Compound	Symmetry	System	Method	Remark	Result	expt.
cubic SiGe7	P-43m	+2% isotropic strain within the (110) plane	GFN1-xTB (tight binding)	-	E_strain 7.467 meV atom⁻¹; direction-averaged in-plane stress σip (positive for tension) 2.408 GPa	-
Ga5AlN6	Cm	-	GFN1-xTB (tight binding)	-	atomic volume 13 Å³/atom	-
trigonal Ge2VBiS5	P3m1	at p = 1.5 GPa	HSEsol	doubtful: the step to a band edge, which was taken from another method's bands, may not hold here	calculated energy band gap 0.6 eV	-
monoclinic Co3Ni3Sn4TeS3	Cm	under uniaxial strain of -2.4% in the [010] direction	PBE	-	DOS within ~0.4 eV of EF 0.643 states/eV per atom; E_strain 3.372 meV atom⁻¹; uniaxial stress σ (positive in tension) -2.833 GPa	-
tetragonal scheelite NaO4I	-	+3% isotropic strain within the (001) plane	PET-OMAD-S+D3(BJ) (machine-learned potential)	-	E_strain 4.820 meV atom⁻¹; direction-averaged in-plane stress σip (positive for tension) 1.697 GPa	-
orthorhombic InAl2N3	Cmc21	+1% isotropic strain within the (001) plane	PBE	-	reciprocal of the direction-averaged inverse hole effective mass 0.570 m_0; E_strain 2.638 meV atom⁻¹; direction-averaged in-plane stress σip (positive for tension) 3.543 GPa	-
cubic bismuth antimonide	F-43m	-	WC	doubtful: it includes the strain energy of another functional's geometry	E_f 0.3 eV/atom	-
α-calcium fluoride	-	-	PBE	-	atomic volume 14 Å³/atom	volume 13.58 Å³/atom (diffraction)
tetragonal Sr2HfMnO6	P4/mmm	under uniaxial strain of +4.5% in the [100] direction	PBEsol	not the ground state	lattice parameter c 7.735 Å; theoretical density 6.569 g cm⁻³; average nearest-neighbour interatomic distance 2.092 Å; shortest O nearest-neighbour distance 1.821 Å; longest O bond length in the first coordination shell 2.084 Å; avg. transverse strain εT -0.776 %	-
orthorhombic MgGePb2N4	Aem2	-	PET-OMat-S (machine-learned potential)	-	Voigt–Reuss–Hill shear modulus 24.19 GPa; Hill Young's modulus EH 66.71 GPa; largest normal-mode wavenumber at the simulation cell's Brillouin-zone center 625.8 cm^-1; configurational energy (I-4 ordering taken as zero) 12.50 meV atom⁻¹; Hill-averaged Poisson ratio 0.379; longitudinal sound velocity vl (polycrystalline) 4.074 km s⁻¹	-
tetragonal YAl2InN4	I-4m2	-	PET-MAD-S 1.6 (machine-learned potential)	-	minimum optical phonon frequency ω_min at the Γ point (imaginary modes negative) -300.3 cm^-1	-
hexagonal WO3	P6/mmm	-	MACE-MPA-0 (machine-learned potential)	-	Voigt–Reuss–Hill shear modulus 97.61 GPa; Hill Young's modulus EH 244.2 GPa; total-energy difference E − E_P4/ncc 4.32 meV atom⁻¹; Hill-averaged Poisson ratio 0.251; longitudinal sound velocity vl (polycrystalline) 6.916 km s⁻¹; transverse sound velocity vt of the polycrystalline aggregate 3.990 km s⁻¹	-